formula  symmetry  method  result  measured
In6TeO12  R-3  Boltzmann equation in r²SCAN  coherence fraction κ_C/(κ_P + κ_C) at room temperature from r2SCAN BTE calculations 9.82 %; ratio of κ_L in the most conductive direction to that in the least conductive at room temperature (Boltzmann transport, r²SCAN) 1.34; smallest principal value of the lattice thermal conductivity tensor at room temperature from the Boltzmann transport equation with r²SCAN 4.56 W m⁻¹ K⁻¹; mean relative spectral width of the phonon modes at room temperature from Boltzmann transport theory at the r²SCAN level 2.44 %; mean phonon thermal conductivity at room temperature calculated with the r2SCAN functional 5.07 W m⁻¹ K⁻¹  -
CaCu2S2  P-3m1  Boltzmann equation in r²SCAN+rVV10  coherence fraction κ_C/(κ_P + κ_C) at room temperature from r2SCAN BTE calculations 11.97 %; ratio of κ_L in the most conductive direction to that in the least conductive at room temperature (Boltzmann transport, r²SCAN) 1.32; smallest principal value of the lattice thermal conductivity tensor at room temperature from the Boltzmann transport equation with r²SCAN 1.44 W m⁻¹ K⁻¹; mean relative spectral width of the phonon modes at room temperature from Boltzmann transport theory at the r²SCAN level 7.63 %; directionally averaged lattice thermal conductivity κ_L at room temperature from the r2SCAN phonon BTE 1.74 W m⁻¹ K⁻¹  -
Y2Sc2Ga2O  I4/mmm  Boltzmann equation in r²SCAN  coherence fraction κ_C/(κ_P + κ_C) at room temperature from r2SCAN BTE calculations 0.92 %; mean relative spectral width of the phonon modes at room temperature from Boltzmann transport theory at the r²SCAN level 0.92 %  -
ilmenite cadmium metatitanate  -  Boltzmann equation in r²SCAN  coherence fraction κ_C/(κ_P + κ_C) at room temperature from r2SCAN BTE calculations 6.77 %; ratio of κ_L in the most conductive direction to that in the least conductive at room temperature (Boltzmann transport, r²SCAN) 1.16; smallest principal value of the lattice thermal conductivity tensor at room temperature from the Boltzmann transport equation with r²SCAN 5.57 W m⁻¹ K⁻¹; mean relative spectral width of the phonon modes at room temperature from Boltzmann transport theory at the r²SCAN level 2.88 %; mean phonon thermal conductivity at room temperature calculated with the r2SCAN functional 6.17 W m⁻¹ K⁻¹  -
Cu2ZnSnS4  I-4  Boltzmann equation in r²SCAN  coherence fraction κ_C/(κ_P + κ_C) at room temperature from r2SCAN BTE calculations 1.44 %; ratio of κ_L in the most conductive direction to that in the least conductive at room temperature (Boltzmann transport, r²SCAN) 1.03; smallest principal value of the lattice thermal conductivity tensor at room temperature from the Boltzmann transport equation with r²SCAN 9.33 W m⁻¹ K⁻¹; mean relative spectral width of the phonon modes at room temperature from Boltzmann transport theory at the r²SCAN level 2.09 %; directionally averaged lattice thermal conductivity κ_L at room temperature from the r2SCAN phonon BTE 9.43 W m⁻¹ K⁻¹; isotropically averaged lattice contribution to the thermal conductivity for a crystallite size of 20 nm at room temperature (DFT, r2SCAN) 1.85 W m⁻¹ K⁻¹  thermal conductivity = 5.1 W/(m K) (single crystal, 295 K, 3-omega method)
TlCuTiS3  P21/m  Boltzmann equation in r²SCAN+rVV10  coherence fraction κ_C/(κ_P + κ_C) at room temperature from r2SCAN BTE calculations 14.00 %; ratio of the largest to the smallest principal lattice thermal conductivity at room temperature in r2SCAN with van der Waals interactions 2.97; vdW-corrected r2SCAN phonon thermal conductivity κ_ph in the direction of poorest heat conduction at room temperature 0.79 W m⁻¹ K⁻¹; mean fractional phonon linewidth ⟨Γ/ω⟩ at room temperature from vdW-corrected r²SCAN 4.4 %; directionally averaged lattice thermal conductivity κ_L at room temperature from the r2SCAN phonon BTE 1.39 W m⁻¹ K⁻¹  -
zinc-blende AlP  F-43m  Boltzmann equation in r²SCAN+rVV10  coherence fraction κ_C/(κ_P + κ_C) at room temperature from r2SCAN BTE calculations 0.44 %; ratio of κ_L in the most conductive direction to that in the least conductive at room temperature (Boltzmann transport, r²SCAN) 1.00; smallest principal value of the lattice thermal conductivity tensor at room temperature from the Boltzmann transport equation with r²SCAN 105.92 W m⁻¹ K⁻¹; mean fractional phonon linewidth ⟨Γ/ω⟩ at room temperature from vdW-corrected r²SCAN 0.3 %; directionally averaged lattice thermal conductivity κ_L at room temperature from the r2SCAN phonon BTE 105.92 W m⁻¹ K⁻¹  thermal conductivity = 90 W/(m K) (zincblende, 298 K)
Cu3AsTe4  I-42m  Boltzmann equation in r²SCAN  coherence fraction κ_C/(κ_P + κ_C) at room temperature from r2SCAN BTE calculations 1.53 %; average frequency-normalised phonon broadening at room temperature at the r2SCAN level 1.4 %  -
AgCuHgSnS4  I-4  Boltzmann equation in r²SCAN  coherence fraction κ_C/(κ_P + κ_C) at room temperature from r2SCAN BTE calculations 10.79 %; mean relative spectral width of the phonon modes at room temperature from Boltzmann transport theory at the r²SCAN level 4.02 %  -
zinc-blende GaAs  F-43m  Boltzmann equation in r²SCAN+rVV10  coherence fraction κ_C/(κ_P + κ_C) at room temperature from r2SCAN BTE calculations 0.32 %; ratio of κ_L in the most conductive direction to that in the least conductive at room temperature (Boltzmann transport, r²SCAN) 1.00; smallest principal value of the lattice thermal conductivity tensor at room temperature from the Boltzmann transport equation with r²SCAN 45.97 W m⁻¹ K⁻¹; mean relative spectral width of the phonon modes at room temperature from Boltzmann transport theory at the r²SCAN level 0.52 %; directionally averaged lattice thermal conductivity κ_L at room temperature from the r2SCAN phonon BTE 45.97 W m⁻¹ K⁻¹  thermal conductivity = 0.48 W/(cm K) (rounded guide value)
Hf3SiO8  P-43m  Boltzmann equation in r²SCAN  coherence fraction κ_C/(κ_P + κ_C) at room temperature from r2SCAN BTE calculations 6.33 %; ratio of κ_L in the most conductive direction to that in the least conductive at room temperature (Boltzmann transport, r²SCAN) 1.00; lattice thermal conductivity along the least conductive direction at room temperature (r2SCAN) 6.40 W m⁻¹ K⁻¹; mean relative spectral width of the phonon modes at room temperature from Boltzmann transport theory at the r²SCAN level 1.92 %; directionally averaged lattice thermal conductivity κ_L at room temperature from the r2SCAN phonon BTE 6.40 W m⁻¹ K⁻¹  -
Rb2TeSe4  C2/m  Boltzmann equation in r²SCAN+rVV10  coherence fraction κ_C/(κ_P + κ_C) at room temperature from r2SCAN BTE calculations 11.61 %; ratio of κ_L in the most conductive direction to that in the least conductive at room temperature (Boltzmann transport, r²SCAN) 2.04; smallest principal value of the lattice thermal conductivity tensor at room temperature from the Boltzmann transport equation with r²SCAN 0.69 W m⁻¹ K⁻¹; mean relative spectral width of the phonon modes at room temperature from Boltzmann transport theory at the r²SCAN level 3.50 %; directionally averaged lattice thermal conductivity κ_L at room temperature from the r2SCAN phonon BTE 0.98 W m⁻¹ K⁻¹; orientationally averaged lattice contribution to the thermal conductivity for a crystallite size of 50 nm at room temperature (vdW-corrected r2SCAN) 0.800 W m⁻¹ K⁻¹  -
Pr2MgGeO6  R-3  Boltzmann equation in r²SCAN  coherence fraction κ_C/(κ_P + κ_C) at room temperature from r2SCAN BTE calculations 15.00 %; ratio of κ_L in the most conductive direction to that in the least conductive at room temperature (Boltzmann transport, r²SCAN) 1.42; smallest principal value of the lattice thermal conductivity tensor at room temperature from the Boltzmann transport equation with r²SCAN 2.30 W m⁻¹ K⁻¹; mean relative spectral width of the phonon modes at room temperature from Boltzmann transport theory at the r²SCAN level 3.60 %; directionally averaged lattice thermal conductivity κ_L at room temperature from the r2SCAN phonon BTE 2.62 W m⁻¹ K⁻¹; isotropically averaged lattice contribution to the thermal conductivity for a crystallite size of 20 nm at room temperature (DFT, r2SCAN) 1.89 W m⁻¹ K⁻¹  -
MgHgZn2Se4  I-42m  Boltzmann equation in r²SCAN+rVV10  coherence fraction κ_C/(κ_P + κ_C) at room temperature from r2SCAN BTE calculations 4.36 %; ratio of κ_L in the most conductive direction to that in the least conductive at room temperature (Boltzmann transport, r²SCAN) 1.29; smallest principal value of the lattice thermal conductivity tensor at room temperature from the Boltzmann transport equation with r²SCAN 2.04 W m⁻¹ K⁻¹; mean relative spectral width of the phonon modes at room temperature from Boltzmann transport theory at the r²SCAN level 2.31 %; isotropically averaged lattice contribution to the thermal conductivity at room temperature (vdW-corrected r2SCAN) 2.43 W m⁻¹ K⁻¹  -
CdAlBiTe  R3m  Boltzmann equation in r²SCAN  coherence fraction κ_C/(κ_P + κ_C) at room temperature from r2SCAN BTE calculations 1.00 %; ratio of κ_L in the most conductive direction to that in the least conductive at room temperature (Boltzmann transport, r²SCAN) 1.15; smallest principal value of the lattice thermal conductivity tensor at room temperature from the Boltzmann transport equation with r²SCAN 6.11 W m⁻¹ K⁻¹; average frequency-normalised phonon broadening at room temperature at the r2SCAN level 1.1 %; directionally averaged lattice thermal conductivity κ_L at room temperature from the r2SCAN phonon BTE 6.73 W m⁻¹ K⁻¹  -
wurtz-stannite Cu2MgSiSe4  -  Boltzmann equation in r²SCAN+rVV10  coherence fraction κ_C/(κ_P + κ_C) at room temperature from r2SCAN BTE calculations 3.67 %; ratio of κ_L in the most conductive direction to that in the least conductive at room temperature (Boltzmann transport, r²SCAN) 1.25; smallest principal value of the lattice thermal conductivity tensor at room temperature from the Boltzmann transport equation with r²SCAN 2.99 W m⁻¹ K⁻¹; mean relative spectral width of the phonon modes at room temperature from Boltzmann transport theory at the r²SCAN level 2.13 %; directionally averaged lattice thermal conductivity κ_L at room temperature from the r2SCAN phonon BTE 3.47 W m⁻¹ K⁻¹  -